Computed values

At the DFT (PBE) level, Mn2LaGe2 (I4/mmm, No. 139) shows a max. atomic moment of 3.00 μ_B, a magnetic polarization J of 0.00 T, an absolute DOS spin polarization at E_F of 0.0 % and an energy by which FM order is favored over the best competing order of -62 meV per magnetic atom. Experimentally, it has an ordered moment of 3.13 μB (ThCr2Si2-type tetragonal, for Mn, 28 K, powder neutron diffraction) and a saturation moment per atom of 0.62 μB (single crystal, 0 K, magnetization). At the r2SCAN meta-GGA level, MoF3 (molybdenum trifluoride) (Pnma, No. 62) shows a ρ of 4.51 g/cm3, a decomposition energy (negative if stable) of 14 meV atom⁻¹ and an energy of cohesion of 4.65 eV atom⁻¹. In the lab, MoF3 (VF3 type, rhombohedral, R-3c) shows a density of 4.64 g/cm³ (powder, directly observed density, not X-ray). At the DFT (PBE) level, NaCrSiO4 (P1) shows a magnetic moment of 0.0 μ_B/atom. According to r2SCAN+rVV10, BeBrF (C2/c, No. 15) has a magnetic moment of 0.0 μ_B/atom. According to r2SCAN meta-GGA, perovskite-type rubidium niobate (Amm2, No. 38) has a shear modulus μ of 41 GPa and a Young's modulus (Y) of 108 GPa. According to r2SCAN+rVV10, RbBr3 (rubidium tribromide) (R-3m, No. 166) has a computed bandgap of 2.3 eV. At the r2SCAN meta-GGA level, MnAs3 (Im-3, No. 204) shows a cell volume per atom of 21 A^3/atom. At the r2SCAN meta-GGA level, V3Zr2Si4 (P21/c, No. 14) shows a magnetic moment of 0.0 μ_B/atom. At the r2SCAN meta-GGA level, Y2Li3AsP2 (R3m, No. 160) shows a ρ of 3.82 g/cm3, a decomposition energy (negative if stable) of 16 meV atom⁻¹ and an energy of cohesion of 4.16 eV atom⁻¹. According to r2SCAN meta-GGA, Co2O3 (cobalt(III) oxide) (C2/m, No. 12) has a formation enthalpy of -1.2 eV atom⁻¹. According to HSE06 hybrid DFT, MnBrCl (Pmn21) has a formation enthalpy of -1.4 eV atom⁻¹. At the HSEsol level, La2BrCl2 (P-3m1, No. 164) shows a computed bandgap of 0.8 eV. At the r2SCAN meta-GGA level, Pt2Gd2Ce (R-3, No. 148) shows a formation enthalpy of -1.0 eV atom⁻¹. According to r2SCAN+rVV10, PdTeBr (P21/m) has a magnetic moment of 0.0 μ_B/atom. According to r2SCAN meta-GGA, ReSnCl6 (R3, No. 146) has a ρ of 3.74 g/cm3, a decomposition energy (negative if stable) of 19 meV atom⁻¹ and an energy of cohesion of 3.31 eV atom⁻¹. According to r2SCAN+U, Ni13Li6Si6O32 (P-1, No. 2) has a cell volume per atom of 9 A^3/atom.